Simulation summary

In experiments on TeOF2 (P21), the volume is 15.07 Å³/atom (diffraction). We ran r²SCAN+rVV10 on TeOF2 (P21) and found that its volume per atom is 14.6 Å³ per atom.
We ran DFT-HSE06 on rubidium polyphosphate (RbPO3) (R3m) and found that its calculated minimum direct band gap is 6.53 eV, its mass density is 2.64 g/cm^3 and its energy relative to competing phases is 34 meV/atom.
We ran r²SCAN+rVV10 on caesium copper trichloride (CsCuCl3) (P4/m) and found that its mass density is 2.60 g/cm^3 and its E_coh is 3.14 eV per atom.
We ran r²SCAN+rVV10 on NaNi2S2 (Amm2) and found that its ΔHf is -0.64 eV per atom.
We ran vdW-DF-cx on LiPb2NbO5 (P4mm) and found that its total magnetic moment per atom is 0.00 Bohr magnetons per atom.
We ran DFT-r2SCAN on NaLi2AlF6 (R3) and found that its volume per atom is 10.1 Å³ per atom.
We ran PBEsol+DMFT at 600 K with U = 5.6 eV, J = 0.76 eV and a fixed double counting, paramagnetic on Ti2Fe3Si (P63/mmc) (u: 5.6, j: 0.76, double counting: fixed, kelvin: 600) and found that its DMFT spectral gap in the paramagnetic state is 0.0 eV, its DMFT mass enhancement is 2.0, its DMFT-calculated electronic heat capacity coefficient per f.u. is 73.4 mJ/(mol K²), its largest long-lived local moment of the paramagnet along a single axis from dynamical mean-field theory is 0.8 μB and its largest unscreened (instantaneous) local moment along one axis within DMFT is 1.89 μB.
We ran DFT-HSE06 on Na2Pd2PtS4 (Immm) and found that its calculated bandgap energy is 1.61 eV.
When VCoB3 (Cmcm) is calculated with DFT-PBE, the bulk elastic modulus is 292 GPa.
We ran r²SCAN with independent particles and G0W0's gap, at 589 nm on Na2CaH4 (Cmmm) (gap: G0W0, wavelength: 589, thickness: 500) and found that its sub-direct-gap refractive index n(589 nm) is 1.65 and its birefringence at 589 nm (if below the direct band gap) is 0.045.
When FeSb2Se4 (C2/m) is calculated with r²SCAN+rVV10, the mass density is 5.75 g/cm^3, the energy relative to competing phases is 39 meV/atom and the E_coh is 3.32 eV per atom.
When Mn2PN3 (P1) is calculated with r²SCAN+rVV10, the ΔHf is -0.55 eV per atom.
We ran DFT-r2SCAN on LaZnSn (P-6m2) and found that its mass density is 6.77 g/cm^3, its energy relative to competing phases is 33 meV/atom, its E_coh is 3.62 eV per atom and its density of states at the Fermi level is 0.45 per eV per atom.
We ran DFT-r2SCAN on Li2CuCl4 (C2/m) and found that its total magnetic moment per atom is 0.00 Bohr magnetons per atom.
We ran r²SCANh on LiMnGa2O5 (C2/m) and found that its r²SCANh bandgap Eg is 2.58 eV and its ΔEg (smallest vertical gap minus band gap, r²SCANh) is 0.00 eV.
When LuMoO4(IO3) (P-1) is calculated with r²SCAN+D4, the ΔHf is -1.99 eV per atom.
When Na4Ni3F12 (R-3) is calculated with r²SCAN+U, the volume per atom is 11.9 Å³ per atom.
We ran DFT-PBE on Li3Sr3Fe4N6 (P1) and found that its total magnetic moment per atom is 0.02 Bohr magnetons per atom.
We ran DFT-r2SCAN on Li2ScTl (Fm-3m) and found that its volume per atom is 17.8 Å³ per atom.
When ThMnC2 (Amm2) is calculated with DFT-r2SCAN, the ΔHf is -0.30 eV per atom.
We ran DFT-HSE06 on CaZrSe2 (P63/mmc) and found that its calculated minimum direct band gap is 0.75 eV and its mass density is 5.42 g/cm^3.
We ran r²SCAN+rVV10 on portlandite calcium dihydroxide and found that its total magnetic moment per atom is 0.00 Bohr magnetons per atom.
When Ca2LuRuO6 (P42/n) is calculated with DFT-r2SCAN, the mass density is 5.97 g/cm^3, the energy relative to competing phases is 30 meV/atom and the E_coh is 5.90 eV per atom.
We ran DFT-HSE06 on NaAs2F7 (Pmmn) and found that its calculated minimum direct band gap is 6.69 eV.
We ran DFT-PBE on In6WO12 (R-3) and found that its total magnetic moment per atom is 0.00 Bohr magnetons per atom.
When MgV4O6 (C2/m) is calculated with r²SCAN+rVV10, the highest magnetic moment on any atom is 1.75 μB, the magnetization is 0.00 T, the abs(P(EF)) is 0.0 % and the energy change from FM to the most stable non-FM ordering is -203 meV per magnetic atom.
We ran DFT-r2SCAN on Rh3Si2 (P-3m1) and found that its calculated bandgap energy is 0.00 eV.
When BaAg2SnS4 (I-42m) is calculated with DFT-r2SCAN, the ΔHf is -0.92 eV per atom.
When NaWSbO6 (P21) is calculated with DFT-r2SCAN, the volume per atom is 12.1 Å³ per atom.
We ran r²SCAN+rVV10 on TlRaO2Br (Cmcm) and found that its mass density is 7.24 g/cm^3 and its E_coh is 3.92 eV per atom.
We ran DFT-r2SCAN on LaRu2As2 (I4/mmm) (spin-paired calculation) and found that its bulk elastic modulus is 110 GPa.
We ran DFT-r2SCAN on tetragonal inverse Heusler Mn2FeGa and found that its mass density is 7.59 g/cm^3, its E_coh is 3.62 eV per atom and its density of states at the Fermi level is 0.32 per eV per atom.